Calculated properties

Task: estimate the PET-OMAD-S (machine-learned potential) result for CuAgZnSiS4 (I-4).
Answer: minimum optical phonon frequency ω_min at the Γ point (imaginary modes negative) 63.77 cm^-1

Task: estimate the r2SCAN+rVV10 result for Al2Cu3Ni (No. 65).
Answer: density of states within about 0.2 eV of the Fermi energy 0.354 states/eV per atom

Q: What does DFT-HSE06 give for CoScSi (No. 129)?
A: The ΔHf is -0.71 eV atom⁻¹.

Q: What does PET-OMat-S (machine-learned potential) give for AlZnNiZr (No. 164)?
A: The minimum optical phonon frequency ω_min at the Γ point (imaginary modes negative) is 111.0 cm^-1.

Q: What does DFT-r2SCAN give for AlInLi2S2Se2 (No. 1)?
A: The me* is 0.34 m0.

Q: What does DFT-r2SCAN give for TiSi3C4 (Pmm2) (remark: without LO-TO splitting)?
A: The maximum zone-center phonon frequency (no LO-TO splitting) is 844 cm^-1.

Q: What does DFT-HSE06 give for Ni2SrSi2 (No. 139) (-2.4% biaxial strain parallel to (001)) (remark: without LO-TO splitting)?
A: The maximum zone-center phonon frequency (no LO-TO splitting) is 365 cm^-1.

Task: estimate the BEEF-vdW result for Mo2BaO4 (No. 74).
Answer: calculated band-gap energy 0.83 eV

Q: What does DFT-r2SCAN give for Pb2HfGeO8 (No. 71)?
A: The minimum optical phonon frequency ω_min at the Γ point (imaginary modes negative) is 54.09 cm^-1, the average lattice thermal conductivity at 300 K is 9.410 W/(m K) and the direction-averaged lattice contribution to the thermal conductivity at 300 K with every element isotopically pure is 9.442 W/(m K).

Q: What does DFT-PBEsol give for Ba4Hf3ZrO12 (P4/mmm)?
A: The volume is 14.4 Å³ per atom.

Q: What does DFT-PBEsol give for MgZn5S6 (No. 12) (remark: doubtful: two programs disagree under PBEsol)?
A: The me* is 0.54 m0.

Task: estimate the DFT-r2SCAN result for AuScF4 (No. 123).
Answer: ρ 6.786 g/cm³, average distance from each atom to its closest neighbor 2.216 Å, unit cell dimension a 3.562 Å, c 6.130 Å and mean bond length between the Au site and its 8 nearest neighbours 2.586 Å

Task: estimate the HSE06+D3 result for beta-GaSe (No. 194) (remark: without LO-TO splitting).
Answer: maximum zone-center phonon frequency (no LO-TO splitting) 311 cm^-1
Experimentally, GaSe (P63/mmc) has a highest zone-centre phonon of 306.4 cm⁻¹ (hexagonal layered (beta), single crystal, Raman scattering).

Q: What does AM05 give for PtIr2Ti3 (No. 123)?
A: The ΔHf is -0.86 eV atom⁻¹.

Q: What does SCAN give for SnCuZr (No. 186) (+1.5% biaxial strain parallel to (0001)) (remark: doubtful)?
A: The density of states within about 0.2 eV of the Fermi energy is 0.302 states/eV per atom.

Task: estimate the MACE-MPA-0 (machine-learned potential) result for Sc6Zn2O (No. 225).
Answer: ΔHf -0.82 eV atom⁻¹

Task: estimate the TM result for zinc-blende AlP (No. 216).
Answer: volume 20.3 Å³ per atom

Q: What does PET-OMAD-S (machine-learned potential) give for In5P2As2Sb (No. 8) (under uniaxial strain of +1.6% in the [100] direction)?
A: The elastic strain energy is 1.900 meV atom⁻¹ and the uniaxial stress (tension positive) is 1.321 GPa.

Q: What does DFT-HSE06 give for NiRh3Ca2 (No. 166)?
A: The volume is 16.9 Å³ per atom.

Q: What does DFT (LDA) give for NiAgTe (F-43m)?
A: The volume is 17.8 Å³ per atom.

Task: estimate the SevenNet-l3i5+D3(BJ) (machine-learned potential) result for PtZr2S3Se3 (No. 156) (remark: without LO-TO splitting).
Answer: maximum zone-center phonon frequency (no LO-TO splitting) 351 cm^-1

Q: What does r2SCAN+SOC give for Al4Ta2Sc (No. 139)?
A: The volume is 17.6 Å³ per atom.

Q: What does PBEsol+D3 give for Mg3HgTe4 (P-43m) (at 2 GPa)?
A: The volume is 31.9 Å³ per atom.

Task: estimate the DFT-PBEsol result for Ac2YTl3Te6 (C2/m) (remark: without LO-TO splitting).
Answer: maximum zone-center phonon frequency (no LO-TO splitting) 142 cm^-1

Q: What does r2SCAN+D4 give for TlGaO2Cl2 (C2/c)?
A: The mean high-frequency relative permittivity is 4.069 and the static refractive index n(0) averaged over directions is 2.017.

Q: What does DFT-PBEsol give for ZnNa2GeTe4 (No. 82)?
A: The me* is 1.18 m0.

Q: What does HSE12s give for ordered Ta0.5Nb0.5N (No. 25)?
A: The calculated band-gap energy is 0.00 eV.

Q: What does MACE-MPA-0 (machine-learned potential) give for V2TaC (No. 194) (remark: without LO-TO splitting)?
A: The maximum zone-center phonon frequency (no LO-TO splitting) is 577 cm^-1.

Q: What does DFT-PBEsol give for LuO2 (No. 12) (remark: without LO-TO splitting)?
A: The maximum zone-center phonon frequency (no LO-TO splitting) is 895 cm^-1.

Q: What does vdW-DF3-opt1 give for GeSe2 (No. 141) (remark: without LO-TO splitting)?
A: The maximum zone-center phonon frequency (no LO-TO splitting) is 155 cm^-1.

Q: What does DFT-r2SCAN give for SnPb3S4 (No. 166) (external pressure of 8 GPa) (remark: without LO-TO splitting)?
A: The maximum zone-center phonon frequency (no LO-TO splitting) is 267 cm^-1.

Q: What does PET-OMAD-S (machine-learned potential) give for SiO2 (No. 14)?
A: The volume is 15.1 Å³ per atom.
Experiment gives SiO2 (P3121) a volume of 12.56 Å³/atom (diffraction).